Relaxed structures from a DFT study of La on Si's site in Si2CN4 (Aea2)

They can include metastable forms and reference structures, such as a clean host or a free molecule. Learned potentials proposed many of the starting structures, and made any amorphous part.

A periodic cell (C24LaN96Si47, charge -2, atomic moments summing to 0.5 μB), relaxed in r2SCAN with forces of up to 0.14 eV/Å left:
168
Lattice="0 -13.9259 0 0 0 -14.5487 10.9346 -6.963 -7.2743" pbc="T T T"
N 10.137 -17.135 -21.041
N 10.926 -20.402 -19.797
Si 7.659 -18.057 -19.421
Si 10.404 -16.817 -19.434
Si 8.749 -9.762 -19.391
C 8.126 -6.978 -19.161
N 7.902 -5.799 -19.235
N 10.731 -15.161 -19.102
C 10.912 -13.974 -19.114
N 8.311 -8.168 -19.04
N 7.543 -10.774 -18.666
N 10.273 -10.141 -18.665
N 8.892 -17.176 -18.615
Si 8.732 -16.786 -16.968
Si 7.687 -11.13 -16.988
Si 4.918 -9.823 -16.955
Si 10.422 -9.774 -16.99
Si 5.995 -4.165 -16.978
N 8.335 -15.156 -16.706
C 8.193 -13.959 -16.748
N 8.044 -12.762 -16.729
N 5.235 -8.179 -16.669
N 10.764 -8.148 -16.719
C 5.429 -6.991 -16.735
N 5.616 -5.798 -16.746
N 7.503 -17.744 -16.215
N 10.249 -17.113 -16.219
N 6.179 -10.763 -16.231
N 3.427 -10.272 -16.231
N 8.912 -10.17 -16.24
N 4.779 -3.205 -16.211
Si 10.393 -16.736 -14.555
Si 8.742 -9.789 -14.571
Si 2.199 -4.256 -14.56
Si 7.664 -18.08 -14.539
Si 4.922 -16.788 -14.526
Si 6.019 -11.126 -14.548
Si 3.179 -9.992 -14.522
C 2.679 -7.113 -14.378
N 2.583 -5.897 -14.394
N 5.238 -15.146 -14.263
N 10.733 -15.093 -14.314
C 5.467 -13.961 -14.313
C 10.91 -13.903 -14.328
N 5.7 -12.778 -14.314
N 2.782 -8.312 -14.322
N 8.355 -8.164 -14.341
C 8.198 -6.97 -14.328
N 8.039 -5.777 -14.262
N 0.109 -1.215 -14.262
N 6.16 -17.729 -13.773
N 8.875 -17.095 -13.814
N 2.118 -11.063 -13.804
N 7.539 -10.754 -13.803
N 4.796 -10.167 -13.828
N 10.259 -10.111 -13.811
N 0.673 -3.904 -13.814
N 3.414 -3.275 -13.791
C 0.05 -0.457 -13.256
Si 4.925 -9.805 -12.154
Si 8.705 -16.707 -12.14
Si 2.212 -11.202 -12.148
Si 7.709 -11.06 -12.111
Si 10.41 -9.709 -12.141
Si 0.531 -4.208 -12.124
Si 6.029 -4.168 -12.086
Si 3.265 -2.85 -12.126
C 10.893 -20.802 -11.921
N 2.885 -15.156 -11.88
N 8.208 -15.094 -11.94
C 8.171 -13.887 -11.911
N 5.293 -8.168 -11.918
N 10.818 -8.082 -11.936
C 5.479 -6.981 -11.889
C 2.789 -13.954 -11.762
N 8.127 -12.681 -11.83
N 0.149 -5.81 -11.773
N 5.651 -5.787 -11.811
N 2.706 -12.764 -11.584
N 7.555 -17.737 -11.352
N 10.246 -16.944 -11.433
N 0.718 -10.753 -11.361
N 6.175 -10.739 -11.389
N 3.426 -10.158 -11.393
N 8.902 -10.046 -11.379
N 2.054 -3.831 -11.378
N 4.793 -3.189 -11.375
Si 4.964 -16.733 -9.707
Si 10.402 -16.614 -9.727
Si 0.547 -11.108 -9.705
Si 6.048 -11.066 -9.706
Si 3.275 -9.796 -9.731
Si 8.737 -9.572 -9.704
Si 2.22 -4.152 -9.698
Si 7.767 -18.061 -9.642
N 8.279 -7.955 -9.583
N 5.309 -15.091 -9.453
N 10.785 -14.982 -9.495
C 5.537 -13.903 -9.464
C 10.891 -13.789 -9.477
N 2.919 -8.157 -9.462
C 2.755 -6.964 -9.457
C 0.01 -13.916 -9.447
N 5.773 -12.72 -9.413
N 2.592 -5.769 -9.383
N 0.186 -12.728 -9.348
C 8.745 -6.847 -9.172
N 8.498 -5.587 -9.117
N 6.179 -17.713 -8.966
N 8.866 -16.896 -8.961
N 7.54 -10.608 -8.962
N 4.788 -10.148 -8.965
N 10.268 -9.983 -8.955
N 0.707 -3.77 -8.952
N 3.438 -3.169 -8.959
N 2.055 -10.73 -8.942
La 10.845 -19.211 -7.598
Si 2.204 -11.08 -7.271
Si 7.71 -11.002 -7.3
Si 4.948 -9.753 -7.301
Si 10.471 -9.745 -7.26
Si 0.536 -4.126 -7.278
Si 5.996 -4.111 -7.29
Si 3.26 -2.802 -7.285
Si 8.731 -16.636 -7.244
C 5.456 -6.929 -7.066
N 2.859 -15.106 -7.031
N 8.283 -15.019 -6.959
C 2.715 -13.908 -7.043
C 8.199 -13.821 -7.032
N 2.571 -12.713 -6.992
N 8.108 -12.616 -7.038
N 5.287 -8.122 -7.038
N 0.146 -5.746 -7.011
N 5.606 -5.734 -7.022
N 7.477 -17.638 -6.53
N 0.694 -10.702 -6.524
N 6.186 -10.684 -6.536
N 3.445 -10.123 -6.541
N 8.92 -10.045 -6.528
N 2.051 -3.78 -6.525
N 4.768 -3.15 -6.532
Si 4.934 -16.734 -4.853
Si 6.022 -11.083 -4.872
Si 3.292 -9.785 -4.863
Si 0.515 -11.026 -4.836
Si 2.192 -4.131 -4.843
N 5.286 -15.1 -4.595
C 5.458 -13.908 -4.647
N 5.62 -12.712 -4.641
N 0.039 -12.638 -4.584
N 2.888 -8.158 -4.587
C 2.704 -6.965 -4.609
N 2.51 -5.773 -4.575
N 2.101 -10.805 -4.168
N 6.149 -17.691 -4.095
N 4.809 -10.122 -4.105
N 0.692 -3.707 -4.103
N 3.427 -3.185 -4.093
Si 2.131 -11.1 -2.46
Si 0.504 -4.037 -2.422
Si 3.273 -2.823 -2.414
N 2.963 -15.093 -2.201
C 2.608 -13.943 -2.165
N 2.211 -12.798 -2.063
N 0.053 -5.625 -2.13
N 0.64 -10.674 -1.887
N 2.043 -3.769 -1.67

A periodic cell (C12LaN48Si23, charge -1), relaxed in r2SCAN with forces of up to 0.21 eV/Å left:
84
Lattice="10.9346 0 0 5.4673 -6.963 -7.2743 5.4673 6.963 -7.2743" pbc="T T T"
C 16.345 0.065 -14.346
N 12.802 0.097 -14.215
N 19.136 1.261 -12.138
C 19.168 0.057 -12.004
N 19.236 -1.135 -11.845
N 13.868 -1.135 -11.719
C 13.666 0.059 -11.712
N 13.465 1.245 -11.587
Si 7.666 -4.179 -9.805
Si 13.111 -4.097 -9.708
Si 15.911 -2.904 -9.722
Si 10.333 -2.777 -9.712
Si 16.891 2.756 -9.725
Si 11.405 2.867 -9.719
Si 8.649 4.142 -9.689
Si 14.185 4.165 -9.717
N 10.662 -1.138 -9.453
C 16.444 -0.088 -9.473
C 10.861 0.05 -9.454
N 16.544 1.118 -9.484
N 16.356 -1.289 -9.405
N 11.052 1.241 -9.398
N 17.046 -4.026 -9.189
N 11.589 -3.722 -8.982
N 8.828 -3.186 -8.978
N 12.919 3.257 -8.978
N 15.678 3.73 -8.971
N 10.181 3.825 -8.958
N 14.378 -3.21 -8.941
N 7.462 3.126 -8.948
Si 11.412 -4.068 -7.302
Si 8.617 -2.888 -7.273
Si 14.14 -2.68 -7.297
N 13.576 -1.084 -7.318
Si 7.63 2.794 -7.261
Si 13.08 2.909 -7.302
Si 10.329 4.206 -7.289
Si 15.841 4.151 -7.305
La 5.554 -5.055 -7.235
C 13.547 0.111 -7.178
N 8.239 -1.225 -7.052
N 16.188 5.794 -7.06
N 11.084 -5.71 -7.047
C 8.137 -0.026 -7.038
N 8.042 1.183 -6.964
N 13.509 1.306 -7.003
N 10.704 5.834 -7.04
C 6.402 6.313 -6.993
N 12.914 -3.675 -6.561
N 10.206 -3.106 -6.561
N 11.561 3.241 -6.564
N 14.303 3.887 -6.582
N 7.538 -3.897 -6.493
N 15.559 -2.969 -6.47
N 6.103 3.159 -6.533
N 8.813 3.842 -6.536
Si 13.114 -4.084 -4.905
Si 10.376 -2.805 -4.876
Si 11.439 2.851 -4.89
Si 14.172 4.205 -4.901
Si 7.647 -4.117 -4.849
Si 4.86 -2.729 -4.844
Si 5.965 2.859 -4.847
Si 8.704 4.214 -4.848
C 10.953 0.003 -4.662
N 11.078 1.202 -4.691
N 10.833 -1.197 -4.573
C 5.421 0.053 -4.496
N 5.614 1.242 -4.534
N 5.235 -1.133 -4.381
N 12.982 3.204 -4.206
N 6.079 -3.769 -4.132
N 11.579 -3.839 -4.134
N 3.354 -3.153 -4.074
N 8.862 -3.116 -4.108
N 7.485 3.227 -4.108
N 10.214 3.807 -4.147
N 4.747 3.855 -4.13
N 2.771 1.182 -2.459
C 2.766 -0.016 -2.331
N 2.753 -1.213 -2.169
N 8.405 -1.15 -2.17
C 8.202 0.035 -2.189
N 8.031 1.233 -2.128

A periodic cell (C12LaN48Si23, charge -1), relaxed in r2SCAN with forces of up to 0.27 eV/Å left:
84
Lattice="10.9346 0 0 5.4673 -6.963 -7.2743 5.4673 6.963 -7.2743" pbc="T T T"
C 16.33 0.073 -14.323
N 12.899 -0.057 -14.145
N 19.011 1.239 -11.994
C 19.133 0.04 -11.936
N 19.269 -1.155 -11.831
N 13.759 -1.17 -11.65
C 13.66 0.037 -11.675
N 13.55 1.237 -11.575
Si 7.629 -4.068 -9.777
Si 13.131 -4.102 -9.703
Si 10.376 -2.79 -9.72
Si 15.858 -2.743 -9.729
Si 11.44 2.849 -9.707
Si 16.927 2.886 -9.719
Si 8.729 4.201 -9.713
Si 14.181 4.179 -9.708
N 10.742 -1.157 -9.466
C 10.9 0.037 -9.453
C 16.385 0.075 -9.461
N 16.144 -1.101 -9.425
N 11.049 1.233 -9.38
N 16.631 1.256 -9.434
N 17.059 -3.737 -9.158
N 11.602 -3.757 -8.978
N 8.872 -3.172 -8.978
N 14.347 -3.144 -8.958
N 12.957 3.219 -8.963
N 10.232 3.837 -8.952
N 15.694 3.826 -8.964
N 7.489 3.28 -8.944
La 5.724 -5.115 -7.4
Si 11.416 -4.07 -7.29
Si 8.649 -2.865 -7.271
Si 14.181 -2.755 -7.272
Si 7.655 2.835 -7.283
Si 13.097 2.875 -7.284
Si 10.361 4.21 -7.276
Si 15.849 4.167 -7.281
N 8.224 -1.208 -7.075
N 13.727 -1.13 -7.103
C 8.144 -0.005 -7.099
C 13.61 0.066 -7.075
N 8.069 1.207 -7.073
N 11.003 -5.693 -7.026
N 13.486 1.265 -6.987
N 5.253 5.806 -6.984
N 10.745 5.835 -7.015
C 6.439 6.245 -6.906
N 12.93 -3.729 -6.556
N 10.243 -3.049 -6.562
N 14.32 3.855 -6.568
N 7.609 -3.92 -6.492
N 15.591 -3.175 -6.489
N 6.124 3.156 -6.54
N 11.58 3.236 -6.547
N 8.838 3.852 -6.528
Si 13.126 -4.081 -4.885
Si 4.918 -2.82 -4.892
Si 10.385 -2.748 -4.875
Si 5.984 2.817 -4.856
Si 11.437 2.897 -4.863
Si 14.202 4.191 -4.893
Si 7.696 -4.136 -4.843
Si 8.695 4.217 -4.843
N 5.34 -1.195 -4.589
N 10.777 -1.125 -4.567
C 5.468 0.001 -4.6
C 10.891 0.076 -4.623
N 10.995 1.277 -4.605
N 5.595 1.204 -4.54
N 13.008 3.184 -4.198
N 10.23 3.903 -4.151
N 6.132 -3.803 -4.117
N 11.608 -3.734 -4.125
N 3.408 -3.163 -4.085
N 8.882 -3.102 -4.1
N 7.511 3.167 -4.117
N 4.778 3.827 -4.132
N 2.991 -1.1 -2.299
C 2.704 0.065 -2.264
N 8.299 -1.154 -2.169
C 8.194 0.043 -2.16
N 2.367 1.226 -2.178
N 8.124 1.251 -2.068

A periodic cell (C24LaN96Si47, charge -2, atomic moments summing to 0.5 μB), relaxed in r2SCAN:
168
Lattice="0 -13.9259 0 0 0 -14.5487 10.9346 -6.963 -7.2743" pbc="T T T"
N 10.742 -8.142 -21.578
N 10.17 -17.244 -21.038
C 10.831 -7.484 -20.499
Si 7.643 -18.107 -19.401
Si 10.401 -16.845 -19.443
Si 8.721 -9.826 -19.402
N 10.714 -15.173 -19.16
C 10.904 -13.985 -19.163
C 8.088 -7.03 -19.166
N 7.876 -5.845 -19.163
N 8.257 -8.226 -19.125
N 10.249 -10.158 -18.661
N 8.89 -17.205 -18.622
N 7.527 -10.816 -18.649
Si 8.728 -16.79 -16.978
Si 7.678 -11.139 -16.968
Si 4.928 -9.792 -16.959
Si 10.403 -9.769 -16.99
Si 5.963 -4.135 -16.967
N 8.346 -15.154 -16.74
C 8.199 -13.958 -16.736
N 8.053 -12.761 -16.671
N 5.289 -8.156 -16.685
N 10.754 -8.142 -16.726
C 5.436 -6.96 -16.721
N 5.582 -5.762 -16.697
N 7.492 -17.73 -16.219
N 10.248 -17.114 -16.223
N 6.173 -10.751 -16.226
N 3.437 -10.206 -16.234
N 8.895 -10.153 -16.233
N 4.768 -3.147 -16.22
La 0.406 -12.265 -14.712
Si 10.392 -16.742 -14.557
Si 8.738 -9.778 -14.561
Si 2.205 -4.213 -14.566
Si 7.644 -18.067 -14.547
Si 4.902 -16.73 -14.546
Si 6.008 -11.096 -14.545
Si 3.223 -9.912 -14.534
N 10.73 -15.098 -14.309
C 5.444 -13.916 -14.285
C 10.904 -13.907 -14.325
N 5.647 -12.727 -14.275
N 2.785 -8.262 -14.295
N 8.348 -8.154 -14.313
C 2.68 -7.061 -14.338
C 8.175 -6.961 -14.316
N 2.577 -5.85 -14.323
N 7.997 -5.77 -14.258
N 5.259 -15.107 -14.224
N 6.138 -17.692 -13.795
N 8.874 -17.106 -13.817
N 7.537 -10.753 -13.803
N 4.825 -10.09 -13.818
N 10.253 -10.109 -13.802
N 0.683 -3.852 -13.808
N 3.407 -3.229 -13.79
N 2.206 -10.988 -13.744
N 0.009 -13.58 -12.411
Si 8.716 -16.722 -12.146
Si 2.266 -11.142 -12.086
Si 7.687 -11.088 -12.124
Si 4.947 -9.76 -12.139
Si 10.41 -9.738 -12.126
Si 0.521 -4.204 -12.129
Si 5.988 -4.123 -12.121
Si 3.241 -2.817 -12.131
C 10.896 -20.832 -11.904
N 2.877 -15.118 -11.867
N 8.247 -15.109 -11.934
C 8.165 -13.908 -11.909
N 5.349 -8.138 -11.862
N 10.765 -8.107 -11.878
C 5.482 -6.942 -11.879
N 8.074 -12.707 -11.829
N 0.152 -5.822 -11.823
N 5.623 -5.745 -11.827
C 2.801 -13.916 -11.75
N 2.743 -12.722 -11.575
N 7.512 -17.705 -11.378
N 10.239 -17.002 -11.421
N 0.734 -10.75 -11.351
N 6.173 -10.728 -11.381
N 3.453 -10.094 -11.353
N 8.897 -10.111 -11.377
N 2.034 -3.801 -11.375
N 4.764 -3.164 -11.375
Si 7.665 -18.046 -9.696
Si 4.919 -16.728 -9.704
Si 10.405 -16.707 -9.708
Si 0.557 -11.107 -9.693
Si 6.018 -11.092 -9.708
Si 3.292 -9.759 -9.687
Si 8.74 -9.77 -9.697
Si 2.193 -4.132 -9.698
C 5.466 -13.909 -9.468
C 10.84 -13.863 -9.469
N 8.292 -8.15 -9.474
C 8.17 -6.953 -9.465
N 5.275 -15.099 -9.438
N 10.612 -15.041 -9.45
C 0.013 -13.913 -9.445
N 5.659 -12.721 -9.438
N 2.948 -8.129 -9.383
C 2.756 -6.941 -9.427
N 8.063 -5.75 -9.382
N 2.569 -5.75 -9.402
N 0.205 -12.728 -9.333
N 6.137 -17.696 -8.962
N 8.885 -17.115 -8.952
N 7.534 -10.752 -8.951
N 10.258 -10.086 -8.954
N 2.065 -10.713 -8.934
N 4.811 -10.127 -8.944
N 0.684 -3.768 -8.949
N 3.407 -3.158 -8.95
Si 2.213 -11.071 -7.262
Si 7.68 -11.144 -7.277
Si 4.97 -9.775 -7.271
Si 10.418 -9.787 -7.264
Si 0.527 -4.126 -7.273
Si 5.966 -4.13 -7.284
Si 3.247 -2.795 -7.272
Si 8.756 -16.797 -7.247
C 8.167 -13.97 -7.062
C 5.452 -6.955 -7.059
N 5.525 -5.752 -7.075
N 8.295 -15.165 -7.044
N 2.859 -15.096 -7.019
C 2.726 -13.897 -7.033
N 8.025 -12.769 -7.026
N 2.594 -12.7 -6.996
N 5.376 -8.157 -6.99
N 0.137 -5.749 -7.01
N 7.471 -17.746 -6.529
N 6.168 -10.764 -6.524
N 0.694 -10.708 -6.526
N 8.897 -10.191 -6.523
N 3.447 -10.101 -6.539
N 2.039 -3.774 -6.523
N 4.759 -3.156 -6.526
Si 3.29 -9.773 -4.857
Si 4.92 -16.736 -4.84
Si 0.532 -11.051 -4.838
Si 6 -11.116 -4.845
Si 2.204 -4.117 -4.838
N 5.325 -15.118 -4.592
C 5.44 -13.92 -4.606
N 0.06 -12.669 -4.607
N 5.577 -12.723 -4.575
N 2.886 -8.147 -4.582
C 2.723 -6.951 -4.613
N 2.553 -5.757 -4.592
N 2.107 -10.801 -4.178
N 6.132 -17.711 -4.096
N 4.812 -10.107 -4.106
N 0.686 -3.746 -4.102
N 3.409 -3.147 -4.091
C 2.736 -13.884 -2.453
Si 2.182 -11.146 -2.467
Si 0.537 -4.108 -2.422
Si 3.233 -2.713 -2.402
N 0.105 -5.709 -2.158
N 2.819 -15.078 -2.005
N 2.269 -12.774 -1.958
N 0.691 -10.689 -1.864
N 2.059 -3.801 -1.684

A periodic cell (C12LaN48Si23, charge -2, atomic moments summing to 0.6 μB), relaxed in r2SCAN with forces of up to 0.22 eV/Å left:
84
Lattice="10.9346 0 0 5.4673 -6.963 -7.2743 5.4673 6.963 -7.2743" pbc="T T T"
C 16.391 0.043 -14.366
C 10.451 -0.257 -13.814
N 20.551 0.524 -13.23
C 19.517 0.114 -12.247
N 13.78 -1.16 -11.995
N 19.402 -1.143 -11.91
C 13.662 0.033 -11.861
N 18.802 1.104 -11.776
N 13.515 1.219 -11.676
Si 7.71 -4.065 -9.802
Si 10.481 -2.828 -9.758
Si 15.93 -2.69 -9.773
Si 11.506 2.834 -9.752
Si 13.244 -4.118 -9.722
Si 16.999 2.881 -9.742
Si 8.778 4.172 -9.721
Si 14.264 4.158 -9.704
N 10.814 -1.182 -9.509
N 15.985 -1.021 -9.54
C 10.956 0.014 -9.521
C 16.33 0.129 -9.494
N 11.102 1.214 -9.466
N 16.605 1.294 -9.358
N 17.191 -3.573 -9.188
N 11.727 -3.759 -8.988
N 9.006 -3.26 -8.991
N 7.562 3.229 -8.958
N 13.032 3.173 -8.992
N 10.305 3.823 -8.982
N 15.791 3.852 -8.97
N 14.473 -3.206 -8.946
La 5.666 -4.909 -7.371
Si 11.536 -4.103 -7.302
Si 8.769 -2.918 -7.303
Si 14.201 -2.735 -7.278
N 13.478 -1.195 -7.276
Si 7.746 2.751 -7.319
Si 13.178 2.832 -7.304
Si 15.963 4.063 -7.264
Si 10.443 4.172 -7.308
C 8.266 -0.071 -7.155
C 13.506 0.005 -7.168
N 11.061 -5.723 -7.112
N 8.309 -1.274 -7.114
N 8.234 1.142 -7.14
N 13.501 1.201 -7.012
N 10.758 5.811 -7.037
N 5.516 5.604 -6.824
N 13.047 -3.815 -6.554
N 10.351 -3.086 -6.573
N 6.22 3.005 -6.558
N 11.67 3.227 -6.566
N 14.424 3.747 -6.588
N 8.928 3.773 -6.577
N 7.709 -3.954 -6.525
N 15.663 -2.881 -6.495
Si 13.199 -4.241 -4.861
Si 7.747 -4.112 -4.871
Si 4.931 -2.759 -4.858
Si 10.469 -2.759 -4.887
Si 6.095 2.785 -4.856
Si 11.543 2.91 -4.872
Si 8.78 4.192 -4.919
Si 14.298 4.249 -4.923
N 10.786 -1.107 -4.618
C 10.942 0.091 -4.643
N 11.076 1.291 -4.598
N 5.831 1.166 -4.463
C 5.55 -0.007 -4.444
N 5.281 -1.173 -4.329
N 6.193 -3.758 -4.155
N 13.125 3.147 -4.227
N 4.876 3.76 -4.151
N 10.308 3.923 -4.192
N 11.68 -3.714 -4.131
N 3.449 -3.201 -4.084
N 8.957 -3.124 -4.106
N 7.617 3.191 -4.128
N 2.964 -1.128 -2.208
C 2.658 0.037 -2.18
C 8.274 0.014 -2.188
N 8.225 1.223 -2.162
N 8.347 -1.187 -2.143
N 2.302 1.2 -2.08

A periodic cell (C24LaN96Si47, charge -3), relaxed in r2SCAN:
168
Lattice="0 -13.9259 0 0 0 -14.5487 10.9346 -6.963 -7.2743" pbc="T T T"
N 10.813 -8.148 -21.681
N 10.152 -17.149 -21.008
C 10.878 -7.518 -20.583
Si 7.67 -18.073 -19.418
Si 10.407 -16.785 -19.411
Si 8.713 -9.799 -19.407
C 8.114 -7.001 -19.179
N 7.95 -5.809 -19.225
N 10.739 -15.14 -19.077
C 10.918 -13.949 -19.108
N 8.239 -8.201 -19.093
N 7.519 -10.806 -18.659
N 10.235 -10.14 -18.661
N 8.889 -17.162 -18.611
Si 8.735 -16.773 -16.962
Si 7.651 -11.125 -16.97
Si 4.885 -9.818 -16.974
Si 10.381 -9.765 -16.991
Si 6.005 -4.175 -16.97
C 10.921 -20.874 -16.719
N 8.351 -15.141 -16.7
C 8.186 -13.947 -16.725
N 8.017 -12.753 -16.686
N 5.221 -8.175 -16.725
N 10.709 -8.136 -16.712
C 5.439 -6.993 -16.742
N 5.681 -5.809 -16.722
N 3.408 -10.27 -16.27
N 7.514 -17.729 -16.209
N 10.253 -17.109 -16.218
N 6.142 -10.751 -16.236
N 8.876 -10.154 -16.23
N 4.789 -3.213 -16.228
C 1.92 -7.106 -14.99
N 2.35 -8.294 -14.653
La 0.242 -12.152 -14.647
Si 3.035 -9.78 -14.602
Si 8.707 -9.773 -14.557
Si 2.158 -4.343 -14.621
Si 7.666 -18.044 -14.528
Si 4.884 -16.776 -14.547
Si 10.407 -16.737 -14.549
Si 5.916 -11.061 -14.549
N 2.423 -5.969 -14.518
N 5.171 -15.106 -14.309
N 10.771 -15.097 -14.325
C 5.37 -13.911 -14.323
C 10.919 -13.903 -14.342
N 5.569 -12.718 -14.289
N 8.342 -8.139 -14.317
C 8.184 -6.943 -14.311
N 8.029 -5.749 -14.246
N 4.724 -10.029 -13.864
N 6.164 -17.661 -13.781
N 8.893 -17.078 -13.801
N 2.155 -11.003 -13.78
N 7.472 -10.724 -13.818
N 10.226 -10.118 -13.796
N 0.672 -3.829 -13.796
N 3.4 -3.321 -13.811
N 0.016 -13.651 -12.452
Si 4.878 -9.714 -12.188
Si 3.241 -2.847 -12.171
Si 8.755 -16.658 -12.125
Si 2.245 -11.154 -12.125
Si 7.641 -11.041 -12.136
Si 10.416 -9.771 -12.107
Si 0.52 -4.178 -12.137
Si 6.021 -4.098 -12.104
N 2.891 -15.128 -11.954
N 8.245 -15.052 -11.97
C 10.887 -20.848 -11.908
C 8.15 -13.853 -11.917
N 5.273 -8.097 -11.863
N 10.827 -8.134 -11.868
C 5.469 -6.91 -11.88
C 2.8 -13.929 -11.805
N 8.022 -12.656 -11.827
N 0.137 -5.785 -11.769
N 5.691 -5.725 -11.808
N 2.729 -12.737 -11.605
N 7.545 -17.651 -11.367
N 10.279 -16.915 -11.398
N 0.712 -10.766 -11.364
N 6.121 -10.673 -11.409
N 3.407 -10.092 -11.371
N 8.868 -10.068 -11.398
N 2.027 -3.781 -11.369
N 4.768 -3.155 -11.382
Si 7.732 -17.975 -9.684
Si 4.928 -16.706 -9.716
Si 0.545 -11.109 -9.702
Si 5.984 -11.044 -9.737
Si 3.253 -9.752 -9.708
Si 8.75 -9.746 -9.71
Si 2.189 -4.116 -9.701
Si 10.517 -16.555 -9.639
N 5.268 -15.067 -9.458
C 5.457 -13.874 -9.495
N 5.643 -12.684 -9.47
N 8.383 -8.089 -9.481
C 8.258 -6.891 -9.456
N 2.885 -8.124 -9.405
C 2.721 -6.931 -9.436
N 2.561 -5.736 -9.389
N 8.162 -5.683 -9.355
N 0.193 -12.728 -9.342
N 6.169 -17.659 -8.973
N 7.488 -10.668 -8.973
N 10.233 -10.167 -8.97
N 4.772 -10.101 -8.959
N 3.416 -3.152 -8.952
N 8.923 -16.998 -8.942
N 2.048 -10.719 -8.938
N 0.678 -3.744 -8.949
Si 2.194 -11.081 -7.266
Si 7.671 -11.069 -7.305
Si 4.941 -9.76 -7.286
Si 10.43 -9.803 -7.3
Si 0.509 -4.115 -7.277
Si 5.998 -4.11 -7.303
Si 3.248 -2.808 -7.272
Si 8.757 -16.687 -7.25
C 8.17 -13.886 -7.061
N 8.033 -12.687 -7.059
C 5.467 -6.94 -7.079
N 5.608 -5.745 -7.093
N 2.879 -15.105 -7.006
N 8.269 -15.081 -6.985
C 2.728 -13.908 -7.04
N 2.581 -12.713 -7.013
N 5.328 -8.137 -7.012
N 0.131 -5.743 -7.037
N 7.488 -17.684 -6.538
N 0.686 -10.724 -6.514
N 6.153 -10.732 -6.539
N 3.429 -10.114 -6.549
N 8.882 -10.119 -6.537
N 2.024 -3.768 -6.524
N 4.763 -3.178 -6.537
Si 4.931 -16.771 -4.855
Si 5.998 -11.117 -4.867
Si 3.273 -9.808 -4.863
Si 0.497 -11.045 -4.811
Si 2.174 -4.165 -4.844
C 5.458 -13.944 -4.651
N 2.578 -5.799 -4.661
N 5.316 -15.14 -4.621
N 0.006 -12.679 -4.623
N 5.595 -12.745 -4.626
N 2.856 -8.194 -4.571
C 2.708 -6.997 -4.631
N 2.108 -10.868 -4.195
N 6.154 -17.723 -4.1
N 4.796 -10.138 -4.124
N 0.662 -3.828 -4.095
N 3.419 -3.21 -4.114
Si 2.151 -11.147 -2.484
Si 0.542 -4.259 -2.376
Si 3.278 -2.827 -2.434
N 3.116 -15.07 -2.304
C 2.73 -13.941 -2.189
N 2.327 -12.809 -2.011
N 0.609 -10.871 -1.955
N 0.336 -5.817 -1.968
N 0.053 -8.104 -1.913
N 2.028 -3.658 -1.678
C 0.667 -7.015 -1.533

A periodic cell (C12LaN48Si23, charge -3), relaxed in r2SCAN with forces of up to 0.18 eV/Å left:
84
Lattice="10.9346 0 0 5.4673 -6.963 -7.2743 5.4673 6.963 -7.2743" pbc="T T T"
C 16.432 0.099 -14.341
C 20.378 -0.281 -13.545
C 19.448 -0.123 -12.288
N 13.297 1.242 -12.039
C 13.633 0.084 -11.921
N 19.051 1.063 -11.871
N 13.91 -1.083 -11.793
N 19.099 -1.271 -11.73
Si 7.766 -4.041 -9.757
Si 13.22 -4.135 -9.72
Si 10.494 -2.793 -9.734
Si 15.972 -2.775 -9.692
Si 11.507 2.872 -9.739
Si 17.005 2.879 -9.672
Si 8.808 4.175 -9.719
C 10.951 0.054 -9.595
N 10.996 1.262 -9.612
Si 14.262 4.138 -9.638
N 10.915 -1.15 -9.534
N 16.155 -1.1 -9.385
C 16.403 0.076 -9.39
N 16.59 1.274 -9.307
N 17.196 -3.73 -9.125
N 13.037 3.101 -8.962
N 11.726 -3.728 -8.95
N 14.472 -3.267 -8.95
N 9.012 -3.135 -8.949
N 7.582 3.27 -8.928
N 10.324 3.855 -8.938
N 15.809 3.906 -8.904
La 5.951 -5.182 -7.294
Si 11.542 -4.056 -7.265
Si 14.295 -2.913 -7.254
Si 8.849 -2.73 -7.275
Si 13.08 2.649 -7.287
Si 7.753 2.935 -7.261
Si 10.487 4.229 -7.266
N 15.021 -6.343 -7.177
C 13.432 -0.152 -7.167
N 12.97 0.968 -7.173
Si 15.805 4.1 -7.174
N 13.837 -1.276 -7.126
N 8.556 -1.045 -7.144
C 8.371 0.139 -7.088
N 10.986 -5.658 -7.049
N 8.207 1.335 -6.975
N 10.903 5.856 -7.049
N 13.036 -3.817 -6.506
N 7.732 -3.64 -6.474
N 15.744 -3.163 -6.487
N 10.405 -3.006 -6.517
N 11.643 3.223 -6.511
N 6.251 3.266 -6.522
N 14.411 3.324 -6.528
N 8.942 3.961 -6.534
N 15.559 5.48 -6.239
Si 14.349 4.231 -4.984
Si 7.767 -3.981 -4.87
Si 4.958 -2.782 -4.888
Si 6.106 2.86 -4.86
Si 13.269 -4.318 -4.848
Si 10.544 -2.778 -4.813
Si 11.574 2.897 -4.808
Si 8.826 4.252 -4.839
N 5.844 1.197 -4.695
C 5.526 0.035 -4.646
N 11.052 1.274 -4.551
N 5.207 -1.122 -4.542
N 10.856 -1.135 -4.473
C 10.966 0.07 -4.549
N 13.153 3.085 -4.177
N 11.729 -3.793 -4.082
N 6.255 -3.634 -4.098
N 3.491 -3.226 -4.071
N 7.62 3.255 -4.113
N 4.864 3.716 -4.08
N 10.343 3.923 -4.129
N 9.038 -3.189 -4.025
N 7.965 1.148 -2.377
N 2.994 -1.124 -2.239
C 8.152 -0.033 -2.247
N 8.269 -1.232 -2.136
C 2.788 0.061 -2.148
N 2.54 1.239 -1.964
